DFT results

Within GGA-PBEsol, NbCu3 in P63/mmc, #194 is found to have a density of electronic states g(E) within roughly 0.2 eV on either side of the Fermi level of 0.933 states/eV per atom.

Within HSE, Au2InSn3 in P-4m2, #115 is found to have an enthalpy of formation of -0.11 eV atom⁻¹.

Hf4CN2 in I4/mmm, #139 was studied in PET-OMat-S (machine-learned potential), where its bulk modulus K equals 209 GPa.

Within HSE, CrC in Cmcm is found to have an average volume per atom of 7.8 Å^3/atom.

Within r²SCAN, ordered Cs0.5K0.5LiS in P4mm, #99 is found to have an enthalpy of formation of -1.41 eV atom⁻¹.

Within HSE, LiNbO2 in P63/mmc is found to have a calculated Eg (direct) of 2.423 eV.

Within r2SCAN+D3(BJ), KSnFI2 in P21/m, #11 ((001) plane strained biaxially by +3%) is found to have a lattice constant a of 8.509 Å, a cell parameter along the b axis of 4.622 Å, a lattice constant c of 8.897 Å, a theoretical density of 4.369 g/cc, a mean nearest-neighbor separation of 2.655 Å and a minimum distance from I to its nearest neighbors of 3.174 Å.

TiNbS3Se in Cm, #8 was studied in r2SCAN+rVV10, where its calculated bandgap energy equals 0.00 eV.

Within r²SCAN, SrIn5 in P6/mmm is found to have a density of electronic states g(E) within roughly 0.2 eV on either side of the Fermi level of 0.470 states/eV per atom.

CoIn2 in I4/mcm was studied in HSE (remark: doubtful), where its average volume per atom equals 19.0 Å^3/atom. Experiment gives CoIn2 (Fddd) a volume of 18.46 Å³/atom (diffraction).

Z phase (TaCrN) ((100) plane strained biaxially by -0.5%) was studied in rev-vdW-DF2, where its average volume per atom equals 11.0 Å^3/atom.

Within PET-OMat-S (machine-learned potential), Sn2AsS in R-3m is found to have an average volume per atom of 24.4 Å^3/atom.